Computed values

With PET-OMat-S+D3(BJ) (machine-learned potential), we obtain for mercuric bromide (HgBr₂) (Cmc2₁) an atomic volume of 33 A^3/atom. In the lab, HgBr2 (Cmc21) shows a volume of 32.73 Å³/atom (diffraction).
With HSE06, we obtain for Pt₃Ta₄ (P6/mmm) an electronic DOS in a window of about ±0.2 eV centered on the Fermi energy of 0.364 states/eV per atom.